Within r2SCAN, Ge2BiSbS5 in Cm is found to have a Sb–neighbour distance averaged over the 6 closest atoms of 2.776 Å and a Bi–neighbour distance averaged over the 6 closest atoms of 2.840 Å.
Within r2SCAN, the (100) surface plane of SrCaGe in Pnma (8.2 Å slab) (remark: doubtful: it includes the strain energy of another functional's geometry) is found to have a γ_surf of 0.7 J m⁻².
Neutral Te on the Li site (TeLi) in Li3BaGaTe4 in P-43m (36-site supercell, all Δμ = 0 relative to the elemental phases) was studied in SevenNet-0 (machine-learned potential), where its formation energy E_f equals 1.4 eV.
A sheet of Sb2STe2 in R3m (2 layers) was studied in PBE+D3(BJ) (remark: doubtful), where its IP equals 4.2 eV.
Within MACE-MPA-0 (machine-learned potential), the (010) surface plane of PtNiGeSi in Pmc21 (17.9 Å slab) is found to have a γ_surf of 1.5 J m⁻².
A sheet of InSe (indium monoselenide) in R3m (1L) was studied in LDA, where its IP equals 6.2 eV.
Within PBEsol, the (010) surface plane of orthorhombic silver indium sulfide (16.3 Å slab) is found to have a calculated Eg (direct) of 0.851 eV. In experiments on bulk AgInS2 (Pna21), the band gap is 1.98 eV (300 K, polarized electroreflectance).
Within RPBE, a neutral native Sc interstitial (Sc(i)) in cubic scandium oxide (40-atom host supercell, Sc-rich regime) (remark: doubtful: it includes the strain energy of another functional's geometry) is found to have a formation energy E_f of 4.6 eV.